Calculated properties

At the DFT (PBE) level, neutral interstitial Si (Si_i) in fluorite-type CoSi2 (24-atom simulation cell) shows a density of states within about 0.4 eV of the Fermi level of 0.213 states/eV per atom.
According to r2SCAN meta-GGA, cesium bismuth bromide (Cs3Bi2Br9) (P-3m1, No. 164) (remark: doubtful: it includes the strain energy of another functional's geometry) has an energy of formation of -1.54 eV per atom.
According to rSCAN, the (11-20) surface of CuPt-ordered InGaP2 (R3m) (8.0 Å film) (remark: doubtful: it includes the strain energy of another functional's geometry) has a surface energy of 0.71 J/m².
According to DFT (PBE), a Ge-on-Ga substitution (Ge_Ga) (site 2 of 3) in Ga3Al3N5P (P3m1, No. 156) (1 out of 9) has a lattice constant a of 3.274 Å, a lattice constant c of 16.26 Å, a mean distance from the doped site to its 4 nearest neighbours of 1.941 Å and a change in volume per atom of 0.898 %.
At the optB88-vdW level, a neutral interstitial Li atom (Li_i) in wurtzite AlN (supercell of 36 atoms, under aluminum-rich conditions) (remark: doubtful: it includes the strain energy of another functional's geometry) shows a defect formation energy of 4.33 eV.
According to revTPSS, GeSe2(100) surface (Fdd2, No. 43) (12.7 Å thick film) has an electron affinity of 4.22 eV.
At the DFT (PBEsol) level, Ti substituting for Y in LiYS2 (R-3m) (25% Ti) shows a net spin moment of the cell of 0.997 μB and a largest spin moment on one atom of 0.659 μB.
In the lab, MoTe2 (P63/mmc) shows an electron affinity of 4.14 eV (film, 5.6 nm, UPS valence edge combined with the Tauc gap). According to rev-vdW-DF2, a sheet of 3R-MoTe2 (R3m, No. 160) (1L nanosheet) has an electron affinity of 3.97 eV.
According to HSE06@PBE, sodium tantalum niobium oxide (Na3Ta2NbO9) (P-3m1, No. 164) has a calculated band gap of 3.84 eV.
According to PBE+D3(BJ), a neutral interstitial F atom (F_i) in ordered W0.5Mo0.5S2 (P-6m2, No. 187) (24-atom cell, μi = μi(pure element)) has a defect formation energy of -0.08 eV.
According to DFT (PBE), a neutral N interstitial in spinel Sn3N4 (Fd-3m) (28-atom cell, Sn-rich) (remark: doubtful: it includes the strain energy of another functional's geometry) has a defect formation energy of 3.55 eV.
At the r2SCAN meta-GGA level, the (010) surface of tantalum vanadium oxide (TaVO5) (P2_1/m, No. 11) (7.5 Å thick film) shows an electron affinity of 4.95 eV.